Formula & Space group & Method & Remark & Result & experimental value \\
\hline
orthorhombic CuMnGaS$_{3}$ & C222$_{1}$, #20 & r²SCAN+rVV10 & - & largest atomic moment 4.06 μB; magnetisation 0.00 T; lead of parallel spins over the best other order -130 meV per magnetic atom & - \\
Ce2Ni2Zn & Immm & DFT-r2SCAN & - & largest atomic moment 0.63 μB; magnetisation 0.00 T; size of the spin polarisation at Fermi level 0.00 %; lead of parallel spins over the best other order -5 meV per magnetic atom & - \\
ZrV2Se4 & C2/m & DFT-r2SCAN & - & largest atomic moment 2.23 μB; magnetisation 0.00 T; lead of parallel spins over the best other order -117 meV per magnetic atom & - \\
tetragonal CrAu$_{4}$ & I4/m, #87 & r²SCAN+rVV10 & - & largest atomic moment 3.74 μB; magnetisation 0.00 T; size of the spin polarisation at Fermi level 0.00 %; lead of parallel spins over the best other order -99 meV per magnetic atom & ordered moment 3.2 μB (Au4X structure, for Cr, literature magnetic measurement) \\
Fe53Rh & R32 & DFT-r2SCAN & - & largest atomic moment 2.99 μB; magnetisation 2.60 T; size of the spin polarisation at Fermi level 68 %; lead of parallel spins over the best other order 40 meV per magnetic atom & - \\
orthorhombic Sc$_{3}$FeC$_{4}$ & Immm, #71 & DFT-r2SCAN & - & largest atomic moment 2.13 μB; magnetisation 0.00 T; size of the spin polarisation at Fermi level 0.00 %; lead of parallel spins over the best other order -23 meV per magnetic atom & - \\
ScGa & Cmcm & DFT-r2SCAN & the magnetic order is undecided & largest atomic moment 0.10 μB; magnetisation 0.06 T; size of the spin polarisation at Fermi level 24 %; lead of parallel spins over the best other order 2 meV per magnetic atom & - \\
tetragonal Co$_{2}$FeGe & P4/mmm, #123 & DFT-r2SCAN & - & largest atomic moment 3.12 μB; magnetisation 1.47 T; size of the spin polarisation at Fermi level 34 %; lead of parallel spins over the best other order 127 meV per magnetic atom & Co2FeGe (Fm-3m): saturation moment per atom 1.525 μB (polycrystal, magnetometry) \\
Pr2Mn3Cu9Sb7 & P-6 & DFT-r2SCAN & 4f moments left out; the magnetic order is undecided & largest atomic moment 4.19 μB; magnetisation 0.14 T; size of the spin polarisation at Fermi level 16 %; lead of parallel spins over the best other order -78 meV per magnetic atom & - \\
triclinic ordered Mg$_{0.0625}$Zn$_{0.9375}$VO$_{3}$ & P1, #1 & r²SCAN+U & the magnetic order is undecided & largest atomic moment 0.80 μB; magnetisation 0.22 T; lead of parallel spins over the best other order 0.0 meV per magnetic atom & - \\
Y16VRh15 & Fm-3m & DFT-r2SCAN & - & largest atomic moment 2.88 μB; magnetisation 0.00 T; size of the spin polarisation at Fermi level 0.00 %; lead of parallel spins over the best other order -59 meV per magnetic atom & - \\
orthorhombic SrNiIr & Imma, #74 & DFT-r2SCAN & - & largest atomic moment 0.30 μB; magnetisation 0.07 T; size of the spin polarisation at Fermi level 6 %; lead of parallel spins over the best other order 5 meV per magnetic atom & - \\